Computed values

Task: estimate the SOGGA result for Ba6Zn6Ge3Sn2Si in P-62m, #189 (remark: doubtful: it includes the strain energy of another functional's geometry).
Answer: energy of mixing from Ba2Zn2GeSn and Ba2Zn2GeSi in the P-6m2 structure -3.348 meV/atom

Task: estimate the r²SCAN result for Ta7NbAu4 in I4mm.
Answer: theoretical band gap 0.00 eV

Task: estimate the AM05 result for a neutral Zr-on-In antisite defect in ScZr9In2 in P4/mmm, #123 (24-atom cell).
Answer: density of states within about 0.4 eV of the Fermi level 1.279 states/eV per atom

Q: What does r²SCAN give for Ba4GaGe7 in P-6m2, #187 (remark: doubtful: the k-mesh, or the interpolation on it, may be too coarse)?
A: The lattice constant a is 8.847 Å, the lattice constant c is 4.967 Å, the mean distance from Ga to its 3 nearest neighbours is 2.526 Å and the mean distance from Ge to its 3 nearest neighbours is 2.558 Å.

Task: estimate the HISS result for the (100) face of YPt2GaGe in P4/nmm, #129 (4.1 Å film).
Answer: work function 3.86 eV

Experiment gives AgAlO2 (Pna21) an optical gap of 2.95 eV (at an unstated temperature, on a powder).
Task: estimate the SOGGA result for an Ir dopant on an Ag site in beta-silver aluminum oxide (1 in 8).
Answer: theoretical widest gap near the Fermi level 0.442 eV and theoretical gap between filled and empty levels 0.442 eV

Task: estimate the PBEsol result for Pd4Se in Fdd2.
Answer: energy of formation -0.10 eV/atom

Task: estimate the HSE06 result for the (001) face of MoSi2-type OsAl2 (16.6 Å film) (remark: doubtful).
Answer: work function 2.82 eV

Q: What does r²SCAN give for the (110) surface of V5Pd in C2/m (11.4 Å film)?
A: The surface energy is 2.67 J/m2.

Task: estimate the HSE06 result for P substituting for S (site 2 of 3) in Sc6SeS5 in C2/m (1 in 20).
Answer: substitution energy 0.36 eV

Q: What does TASK give for a neutral Ta-on-Na antisite in NaSr3TaO6 in R-3c (44-atom cell)?
A: The net spin moment of the cell is 1.994 μB and the largest spin moment on one atom is 1.200 μB.

Q: What does MACE-MPA-0 (machine-learned potential) give for RbAg3Te2 in C2/m, #12?
A: The bulk modulus is 12 GPa.

Task: estimate the LDA result for IrPTe in P213, #198.
Answer: mean electron mass 0.64 m_e

Q: What does OFR2 give for a sheet of W2Mo3S2Se8 in Cm (2 layers) (remark: doubtful)?
A: The electron affinity is 3.88 eV.

Task: estimate the r²SCAN result for the (001) face of NpSi in Cmcm, #63 (6.8 Å film).
Answer: surface energy 1.45 J/m2

Q: What does PET-OMAD-S (machine-learned potential) give for Ca3Cu3AsPSb in P-62c, #190?
A: The bulk modulus is 72 GPa.